Calculated properties

formula; symmetry; case; observed; functional; result
monoclinic InN6Sc5; C2/m; -1.6% biaxial strain in the (001) plane; -; PBE; "lattice parameter a 16.41 Å; length of lattice vector b 3.173 Å; c 5.613 Å; crystallographic density D_x 5.081 g/cc; mean nearest-neighbour distance 2.222 Å; distance from nitrogen to the closest atom in its first coordination shell 2.200 Å"
monoclinic MoO8V3; Cm; at 3 GPa; -; r²SCAN; "lattice parameter a 12.28 Å; length of lattice vector b 3.686 Å; c 6.365 Å; crystallographic density D_x 4.637 g/cc; mean nearest-neighbour distance 1.804 Å; distance from molybdenum to the closest atom in its first coordination shell 1.915 Å"
rhombohedral NiO6RuSr3; R-3c; -; -; PBE+U; "lattice parameter a 9.699 Å; c 11.18 Å"
Fe3PtNi4; P4/mmm; +0.5% uniaxial strain along [001]; -; PBEsol; "lattice parameter a 5.050 Å; c 3.585 Å; crystallographic density D_x 10.85 g/cc; mean nearest-neighbour distance 2.501 Å; distance from platinum to the closest atom in its first coordination shell 2.525 Å; longest Pt–X distance (X = first-shell neighbor) 2.552 Å"
hexagonal SeTeW; P-6m2; -; -; rev-vdW-DF2; "lattice parameter a 3.415 Å; c 13.62 Å; crystallographic density D_x 9.430 g/cc; mean nearest-neighbour distance 2.644 Å"
monoclinic AlInN6Sc4; Cm; -; -; PBEsol; "lattice parameter a 16.29 Å; length of lattice vector b 3.152 Å; c 5.428 Å; crystallographic density D_x 5.112 g/cc; mean nearest-neighbour distance 2.177 Å; lattice parameter β (conventional cell) 108.9 deg"
cubic BiCePd; F-43m; -; a = 6.818 Å (powder, X-ray diffraction); PBE; "lattice parameter a 6.864 Å; crystallographic density D_x 9.355 g/cc; mean nearest-neighbour distance 2.972 Å"
trigonal AgCl6Li5; P-3m1; -1.5% uniaxial strain along [1-100]; -; PBEsol; "lattice parameter a 3.578 Å; c 18.06 Å; crystallographic density D_x 2.918 g/cc; mean nearest-neighbour distance 2.533 Å; distance from chlorine to the closest atom in its first coordination shell 2.512 Å; average strain perpendicular to the loading direction 0.420 %"